Computed values

At the r²SCAN+rVV10 level, hexagonal Zn3O5C in No. 194 shows a theoretical band gap of 1.7 eV.
At the HSE06 level, trigonal MoYSbO7 in No. 147 shows a theoretical band gap of 3.2 eV.
According to r²SCAN+rVV10, orthorhombic chromium(II) chloride in No. 58 has a theoretical band gap of 1.3 eV.
At the r2SCAN level, triclinic Cr5C2Se in No. 1 shows a theoretical band gap of 0.0 eV.
At the HSE06 level, RbIn3Al4Se8 in P1 shows a theoretical band gap of 1.9 eV.
At the r2SCAN level, orthorhombic Ga4ScN5 in No. 31 shows a theoretical band gap of 2.3 eV.
At the r2SCAN level, hexagonal Y2LaH6 in No. 189 shows a theoretical band gap of 0.0 eV.
According to r2SCAN, hexagonal Ge3MoN4 in No. 187 has a theoretical band gap of 0.0 eV.
At the r2SCAN level, tetragonal FeMn4SiB2 in No. 140 shows a theoretical band gap of 0.0 eV.
At the HSE06 level, Li5BeMn2N3S in Pc shows a theoretical band gap of 2.1 eV.
According to r²SCAN+rVV10, monoclinic MoLa3S6 in No. 11 has a theoretical band gap of 0.7 eV.
According to HSE06, NaMgIrH6 in P4/nmm has a theoretical band gap of 4.8 eV.
According to HSE06, triclinic BePbF6 in No. 2 has a theoretical band gap of 4.5 eV.
According to HSE06, trigonal BeScPS in No. 156 has a theoretical band gap of 1.2 eV.
At the r²SCAN+rVV10 level, rhombohedral Be4P2S in No. 166 shows a theoretical band gap of 0.0 eV.
At the r2SCAN level, orthorhombic ZrLa2O5 in No. 55 (without spin polarization) shows a theoretical band gap of 2.9 eV.
According to HSE06, orthorhombic InZn2PTe2 in No. 44 has a theoretical band gap of 1.8 eV.
At the r2SCAN level, LiAgFe2S4 in Pc shows a theoretical band gap of 1.0 eV.
At the r²SCAN+rVV10 level, orthorhombic ScAuMgSiS4 in No. 58 shows a theoretical band gap of 0.8 eV.
According to PBEsol, Hf2ZrNi9 in P-3m1 has a theoretical band gap of 0.0 eV.
At the r²SCAN+U level, rhombohedral neodymium cobaltite in No. 167 (without spin polarization) (remark: 4f levels left out) shows a theoretical band gap of 1.6 eV.
At the HSE06 level, Ag2ZnSiS4 in Pc shows a theoretical band gap of 3.0 eV. Experimentally, Ag2ZnSiS4 (Pc) has an optical gap of 3.28 eV (at an unstated temperature, by diffuse reflectance spectroscopy).
According to r2SCAN, Hf4Mo4N3 in P4/mmm has a theoretical band gap of 0.0 eV.
At the HSE06 level, ζ-vanadium(V) oxide in No. 12 shows a theoretical band gap of 2.9 eV. Experimentally, V2O5 (Pmmn) has an optical gap of 2.31 eV (powder, diffuse reflectance).
At the r2SCAN level, Be2B2O5 in C2 shows a theoretical band gap of 6.9 eV.
According to HSE06, orthorhombic Zn2MgSe3 in No. 36 has a theoretical band gap of 2.9 eV.
According to r2SCAN, Mn4RhSiB2 in I4/mcm has a theoretical band gap of 0.0 eV.
At the HSE06 level, trigonal CdMgNd2Fr2Po6 in No. 156 (remark: 4f levels left out) shows a theoretical band gap of 1.1 eV.
At the HSE06 level, orthorhombic Ba2Sb2O7 in No. 74 shows a theoretical band gap of 2.9 eV.
At the r2SCAN level, Ca5VP4 in P21/m shows a theoretical band gap of 0.0 eV.
According to r²SCAN+U, monoclinic PtCoBaO4 in No. 11 has a theoretical band gap of 1.9 eV.
According to r2SCAN, Ba2C in Fm-3m has a theoretical band gap of 0.0 eV.